First-principles data

Formula & Symmetry & Case & Theory & Result & experiment \\
\hline
La2RuIr3Ga4 & P-4m2 & - & r2SCAN meta-GGA & states at the Fermi level per eV per atom of its element (La 5d) 0.46; states at the Fermi level per eV per atom of its element (La 4f) 0.070; states at the Fermi level per eV per atom of its element (Ru 4d) 0.59; states at the Fermi level per eV per atom of its element (Ir 5d) 0.46; states at the Fermi level per eV per atom of its element (Ga 4s) 0.062; states at the Fermi level per eV per atom of its element (Ga 4p) 0.41 & - \\
AuGeSi & Amm2 & - & r2SCAN meta-GGA & nearest neighbours (Ge–Si) 2.38 Å; nearest neighbours (Au–Si) 2.42 Å & - \\
BaYAgTe2Se & C2/m & - & r2SCAN+rVV10 shifted to the HSE06 gap & calculated onset above band gap 0.75 eV; onset of direct absorption at 10 per μm 3.10 eV; direct absorption at 589 nm 0.62 per μm; efficiency of an ideal solar cell 0.5 μm thick by direct absorption 16.1 % & - \\
C$_{10}$H$_{13}$Cl$_2$NO$_4$ & P-1 & - & r2SCAN+rVV10 & formation energy -0.37 eV/atom & - \\
BaMnGa$_2$Ge & P4/mmm & - & r2SCAN meta-GGA & resistivity times mean free path along worst axis 34.8 ×10⁻¹⁶ Ω m² & - \\
BaMgSbH & P3m1 & - & r2SCAN+rVV10 & gap slope with pressure -1.5 meV/GPa; calculated gap slope with log volume 0.05 eV; hydrostatic bulk modulus 34.2 GPa & - \\
VPd$_5$ & Cmmm & - & r2SCAN meta-GGA & states at the Fermi level per eV per atom of its element (V 3d) 1.82; states at the Fermi level per eV per atom of its element (Pd 4d) 0.77 & - \\
Pb$_4$SnTeS$_4$ & R3m & Mössbauer signal from 119Sn nuclei & r2SCAN+rVV10 & isomer shift against CaSnO3 or SnO2 (Sn) 3.70 mm/s; quadrupole splitting (Sn) 0.04 mm/s; field gradient Vzz (Sn) -0.43 ×10²¹ V/m²; field gradient's asymmetry (Sn) 0.00 & - \\
Tl$_3$NpCl$_6$ & P2$_1$/c & - & r2SCAN+rVV10 & electron mass (along b) 19 m_e; electron mass (at 13° from the normal to the ab plane) 20 m_e; electron mass (at 13° from a) 25 m_e & - \\
Cu$_2$Au$_3$Zn & Cmmm & - & r2SCAN meta-GGA & volume 14.8 Å³/atom & - \\
Ag$_2$TiV$_2$Te$_6$ & C2/m & - & r2SCAN+rVV10 & mean Bader basin volume (Ag) 20.5 Å³; mean Bader basin volume (Ti) 11.2 Å³; mean Bader basin volume (V) 12.2 Å³; mean Bader basin volume (Te) 34.2 Å³ & - \\
Rh3ZnIn3 & R-3m & - & r2SCAN meta-GGA & magnetisation 0.048 T; spin polarisation at Fermi level 22 % & - \\
Mo$_4$FeB$_3$ & I4/mcm & - & r2SCAN meta-GGA & field gradient Vzz (Mo) -5.14 ×10²¹ V/m²; field gradient's asymmetry (Mo) 0.01; quadrupole coupling size (Mo) 2.73 MHz; highest NQR line (Mo) 0.820 MHz; field gradient Vzz (Fe) 2.76 ×10²¹ V/m²; field gradient's asymmetry (Fe) 0.06 & - \\
γ2-AuZn$_3$ & - & - & r2SCAN meta-GGA & volume 15.1 Å³/atom & volume = 15.43 Å³/atom (diffraction) \\
Rb$_3$Ag$_3$MgBr$_8$ & R-3m & - & r2SCAN+rVV10 shifted to the HSE06 gap & refractive index at long wavelengths 1.80; electronic permittivity 3.26; refractive index at 589 nm 1.84; birefringence at long wavelengths 0.015; birefringence at 589 nm 0.018; Abbe number 31 & - \\
Pd3CrO6 & Cmmm & - & HSE06 hybrid DFT & calculated band gap 0.49 eV & - \\
Cs2TiGe3O9 & P63/m & - & HSE06 hybrid DFT & calculated least direct gap 5.00 eV; calculated band gap with spin-orbit coupling 4.93 eV & - \\
BaSrAs & F-43m & - & r2SCAN+rVV10 & formation energy -1.07 eV/atom & - \\
Sc$_4$Ni$_2$CuZn & R-3m & - & r2SCAN meta-GGA & permittivity at 633 nm (ε1) 1.3; permittivity at 633 nm (ε2) 7.0 & - \\
Na$_3$Ag$_3$HgCl$_8$ & R-3m & - & r2SCAN shifted to the HSE06 gap & refractive index at 589 nm (across c) 1.84; refractive index at 589 nm (along c) 1.86 & - \\
C$_6$H$_{15}$N$_3$OP$_2$ & P-3 & - & r2SCAN+rVV10 & electron density of states mass 3.3 m_e; effective density of conduction states at 300 K 1.5e+20 per cm³; distance to the next conduction band 0.04 eV; hole mass 29 m_e; hole density of states mass 20 m_e; effective density of valence states at 300 K 2.3e+21 per cm³ & - \\
Y$_3$IrAu$_2$ & P4/mmm & - & r2SCAN meta-GGA & mean Bader basin volume (Y) 14.9 Å³; mean Bader basin volume (Ir) 28.4 Å³; mean Bader basin volume (Au) 29.4 Å³ & - \\
La$_2$Co$_3$Ru & Cm & - & r2SCAN meta-GGA & resistivity times mean free path along worst axis 35.7 ×10⁻¹⁶ Ω m² & - \\
Au3InSn2 & I4/mmm & - & r2SCAN meta-GGA & states at the Fermi level per eV per atom of its element (Au 5d) 0.083; states at the Fermi level per eV per atom of its element (In 5s) 0.14; states at the Fermi level per eV per atom of its element (In 5p) 0.45; states at the Fermi level per eV per atom of its element (Sn 5s) 0.072; states at the Fermi level per eV per atom of its element (Sn 5p) 0.61 & - \\